Simulation summary

[DFT-PBE] C54-titanium disilicide, under uniaxial strain of -0.5% in the [001] direction: V/N = 14.1 Å3/atom [experiment: unstrained TiSi2 (Fddd): volume 14.14 Å³/atom (diffraction)]
[DFT-PBEsol] BiVSe4 (Cmmm, no. 65), at the lattice parameters of BiNbSe4: mean nearest-neighbor separation = 2.551 angstrom, average distance from the V site to its 6 nearest neighbors = 2.488 angstrom
[DFT-PBEsol] hexagonal InGaO3 (P63/mmc): G_H = 76.49 GPa, aggregate Young's modulus Y (VRH) = 201.8 GPa, Poisson's ratio (Hill) = 0.320, v_L (polycrystal) = 6.567 km/s, shear sound speed (polycrystalline) = 3.382 km/s, θ_D^el = 498.8 K
[Tersoff (force field)] 6H-carborundum (P6_3mc, no. 186), starting from the P63mc structure: elastic modulus C44 = 175.9 GPa [experiment: C44 168 GPa (6H, 70 to 300 K)]